CuAgCaSi2 [F222] by r2SCAN+D3(BJ) → calculated bandgap 0.0 eV
PtV5 [Cmmm] by HSE12s → minimum optical phonon frequency ω_min at the Γ point (imaginary modes negative) 144.6 cm-1
Ba2GeO4 [I4/mmm] by r²SCAN → calculated lowest direct bandgap 3.571 eV
rhombohedral AlLaO3 by r²SCAN → length of lattice vector a 5.368 Å, c 13.11 Å, density 6.513 g/cc, mean nearest-neighbour distance 2.027 Å [experiment: a = 3.79 Å (pseudo-cubic perovskite, single crystal, pseudo-cubic lattice parameter), density = 6.532 g/cm³ (perovskite, from unit-cell volume)]
LaY2Tl3Se6 [C2/m] by PBEsol → longitudinal sound velocity vl (polycrystalline) 3.331 km/s, transverse elastic wave velocity in the polycrystal 1.880 km/s, θD from the mean sound velocity 203.2 K
TlBiF6 [R-3], (10-10) biaxial strain, ε = -1.2% by TASK → calculated bandgap 3.4 eV
CuCo3NiTa [R3m] by PBEsol → V/N 12 Å³/atom
NaCa2BiO [P4/mmm] by PBEsol (remark: doubtful) → total (electronic + ionic) dielectric constant 27
Au2InSb [Pm], uniaxially strained by +1.5% along [010] by LDA → electronic density of states near the Fermi level (within about 0.2 eV) 0.404 states/eV per atom, mean Fermi speed 9.025 10⁵ m/s
GePTe3 [R-3], +3% biaxial strain in the (0001) plane, other dimensions held by LDA (remark: without LO-TO splitting) → highest Γ-point phonon frequency 289 cm-1
rhombohedral TiBaO3 [R3m] by HSE06 → calculated bandgap 4.0 eV [experiment: TiBaO3 (P4mm): band gap = 3.3 eV (n-type)]
TaRuPtNi [Pmmm] by LDA → electronic density of states near the Fermi level (within about 0.2 eV) 0.764 states/eV per atom, mean Fermi speed 2.906 10⁵ m/s
Ba4Y3BiO10 [P1] by PBEsol → V/N 20 Å³/atom
AgCuCa [Imma] by r2SCAN+rVV10 → electronic density of states near the Fermi level (within about 0.2 eV) 0.554 states/eV per atom
Ga3In2As4Sb [R3m] by PBE0 → calculated bandgap 0.5 eV
HfBaTe3 [R-3c] by HSE06 → calculated lowest direct bandgap 0.544 eV
Cs2K2Mg4SbAs3 [I4mm], -0.75% biaxial strain in the (001) plane by PBEsol+D3(BJ) → V/N 28 Å³/atom
Ag2SbAlTe4 [I-4] by HSE06 → minimum optical phonon frequency ω_min at the Γ point (imaginary modes negative) 24.36 cm-1
Ba4SeTe3 [Pmmm] by PBEsol → transverse elastic wave velocity in the polycrystal 1.900 km/s, θD from the mean sound velocity 183.7 K
LiCaAs [I4/mmm] by PBEsol (remark: without LO-TO splitting) → highest Γ-point phonon frequency 361 cm-1
Mg3CdSeTe3 [P3m1] by PBEsol → θD from the mean sound velocity 180.2 K
Hf2Ta3VC4 [C2] by HISS+SOC → electronic density of states near the Fermi level (within about 0.4 eV) 0.246 states/eV per atom, HfV2C2–HfTa2C2 mixing energy (Immm endmembers as reference) 27.36 meV/atom
3R-MoS2, uniaxially strained by +3% along [11-20] by rev-vdW-DF2 → length of lattice vector a 3.177 Å, c 18.32 Å, density 4.891 g/cc, mean nearest-neighbour distance 2.401 Å, shortest center-to-vertex distance in the Mo coordination polyhedron 2.401 Å, longest Mo–neighbour distance in the first coordination sphere 2.427 Å [experiment: unstrained MoS2 (3R, R3m): a = 3.16, c = 18.33 Å, density = 5.0098 g/cm³ (single crystal)]
2H-NiBaO3 [P6_3/mmc], (10-10) biaxial strain, ε = -1.5% by PBEsol → calculated lowest direct bandgap 1.092 eV
BiSb3Te6 [Pm] by PBE0-1/3 → calculated lowest direct bandgap 1.252 eV [experiment: BiSb3Te6 (alloy, R-3m): band gap = 0.17 eV (FTIR absorption edge)]
GeMoCSn [P-4m2] by r2SCAN+rVV10 → V/N 19 Å³/atom
PdMoZr2 [P4/mmm], keeping the Ti2MoPd lattice by r²SCAN (remark: without LO-TO splitting) → highest Γ-point phonon frequency 285 cm-1
BaAs2B2O7 [R32] by r²SCAN → total (electronic + ionic) dielectric constant 10
Sn5PbTe6 [C2/m] by HSE06 (remark: doubtful) → effective mass of electrons 0.12 m₀
Sr2NiP [Amm2] by HSE12s → electronic density of states near the Fermi level (within about 0.2 eV) 0.647 states/eV per atom, mean Fermi speed 2.894 10⁵ m/s
NaGaIn2I6 [R-3] by PBEsol → bulk modulus K 13 GPa
A15 V3Au [Pm-3n], +0.8% biaxial strain in the (110) plane by r²SCAN → minimum optical phonon frequency ω_min at the Γ point (imaginary modes negative) 81.60 cm-1